With DFT-PBE, we obtain for CuAu-ordered GaAlN2 [P-4m2] (-1.5% uniaxial strain along [001]) (remark: without LO-TO splitting) a top optical phonon of 669 cm-1.
With hybrid DFT (HSE06), we obtain for sarcopside-type Ni3P2O8 (at 9 GPa) a net moment of 0.46 μB/atom.
Calculations on HfSi2O6 [C222] (-1% uniaxial strain along [010]) with MACE-MPA-0+D3(BJ) (machine-learned potential) yield a volume of 16.8 Å³/atom.
With DFT (r2SCAN), we obtain for Cs4Fe3CoF12 [R-3m] a largest spin moment on one atom of 3.770 μB.
With DFT-PBEsol, we obtain for AuFe [R-3m] a density of states within about 0.2 eV of the Fermi level of 0.901 states/eV per atom, a mean Fermi velocity of 3.794 10⁵ m/s, a spin polarisation near the Fermi level of -68.08 % and a largest spin moment on one atom of 2.799 μB. In experiments on AuFe (P4/mmm), the ordered moment is 2.5 μB (film, for Fe).
Calculations on ThPt2Ge2 [P4/nmm] with PET-OMat-S (machine-learned potential) yield a bulk modulus of 143 GPa.
With DFT (r2SCAN), we obtain for BeSiP2 [P-6m2] (remark: doubtful: it includes the strain energy of another functional's geometry) an energy of formation of 0.45 eV/atom.
With DFT-PBE, we obtain for La3Si2N3O4 [I-4m2] an energy of formation of -2.20 eV/atom.